First-principles data

[PBEsol] pyrite-type O2Rh(110) surface, 10.2 Å film: theoretical energy gap = 0.00 eV
[PBEsol] AgAuCuSn, film, in (010) orientation,, about 9 Å thick (on the ordered crystal's own axes): theoretical energy gap = 0.00 eV
[r2SCAN+D4+SOC] CuLaMgZn(110) surface (space group F-43m, No. 216), 4.9 Å film: theoretical energy gap = 0.00 eV
[r2SCAN+rVV10] BaC2F2O6Pb2 (space group R-3m, No. 166), atomically thin sheet, 1 layer: theoretical energy gap = 4.53 eV
[PBEsol] Ba2CaCdTi2Se8 (space group Pm): theoretical energy gap = 1.12 eV
[r2SCAN] CdHgSeTe (space group Cm, No. 8): theoretical energy gap = 0.00 eV
[r2SCAN+D3(BJ)-ATM] In2S3(010) surface (space group Fddd, No. 70), 10.7 Å film: theoretical energy gap = 1.39 eV [experiment: bulk In2S3 (I41/amd): band gap 2.12 eV (powder, optical characterisation)]
[HISS] LiRb2S4V (space group Fddd, No. 70): theoretical energy gap = 3.10 eV
[HSE06] AlGe4In3O14 (space group R-3m, No. 166): theoretical energy gap = 3.36 eV
[r2SCAN+SOC] CaMg5Ga2 (space group Immm), (010) surface, 12.6 Å film: theoretical energy gap = 0.00 eV
[rVV10] Mo2STe3 (space group C2/m), sheet, 4 layers: theoretical energy gap = 0.44 eV
[AM05] HfZn3Zr2(110) surface (space group P4/mmm, No. 123), 9.3 Å film: theoretical energy gap = 0.00 eV
[HISS] MgO4Zn3(100) surface (space group I4/mmm, No. 139), 6.4 Å film: theoretical energy gap = 3.48 eV [experiment: MgO4Zn3 (alloy, P63mc): band gap 3.83 eV (film, optical absorption)]
[HSE06] C3NbTa2W(11-20) surface (space group R3m, No. 160), 6.2 Å film: theoretical energy gap = 0.00 eV
[PBEsol+DMFT] NbW4(100) surface (space group C2/m, No. 12), 6.5 Å film: theoretical energy gap = 0.00 eV
[HSE06] Au3Ag7 (space group C2/m), (100) surface, 14.4 Å film: theoretical energy gap = 0.00 eV